Simulation summary

a Pourbaix diagram (r2SCAN, with tabulated energies of ions and oxides) predicts that HfPtGa (#190) (pH: 7) has a driving force to decompose in water at pH 7 and 1.23 V of 4.75 eV per atom, a share of its atoms other than O and H that dissolve or leave as gas at pH 7 and 1.23 V of 0.00 % and a volume of the solids with oxygen that it turns into at pH 7 and 1.23 V, over its own of 1.8.